With DFT (r2SCAN), we obtain for MgZnHf2O6 [R3, rhombohedral] an atomic volume of 11 Å^3/atom.
Calculations on Co2Al [P-3m1, trigonal] with DFT (r2SCAN) yield an atomic volume of 11 Å^3/atom.
Calculations on ZrSe2 [P42/nmc, tetragonal] with GFN1-xTB (tight binding) yield an atomic volume of 24 Å^3/atom.
Calculations on BaAg2TiSe4 [I222, orthorhombic] (ε_biax = -1% in the (001) plane) with DFT-PBEsol yield an atomic volume of 26 Å^3/atom.
Calculations on KPtS6I [P-31c] with PET-OMat-S (machine-learned potential) yield an atomic volume of 28 Å^3/atom.
Calculations on SnSi3O8 [Immm, orthorhombic] (ε_biax = +3% in the (010) plane) with rigid-ion Morse (force field) yield an atomic volume of 10 Å^3/atom.
With DFT-PBEsol, we obtain for CrVO3 [R3c, rhombohedral] (ε_biax = -0.5% in the (0001) plane) an atomic volume of 9 Å^3/atom.
With DFT-PBE, we obtain for AlN an atomic volume of 11 Å^3/atom. When it is measured, the volume is 10.43 Å³/atom (diffraction).
With PET-OMat-S (machine-learned potential), we obtain for Mn2AlB2 MAB phase (-1.6% strain applied along the [100] axis) an atomic volume of 9 Å^3/atom. As measured, unstrained Mn2AlB2 (Cmmm) has a volume of 9.35 Å³/atom (diffraction).
With PBE+D3(BJ), we obtain for Mo3TiS5Se3 [P3m1, trigonal] an atomic volume of 18 Å^3/atom.
With r2SCAN+D3(BJ), we obtain for TaPtS4 [P2/m] (at 0.5 GPa) an atomic volume of 20 Å^3/atom.
With DFT (r2SCAN), we obtain for NiRhAl2 [P4/mmm] an atomic volume of 13 Å^3/atom.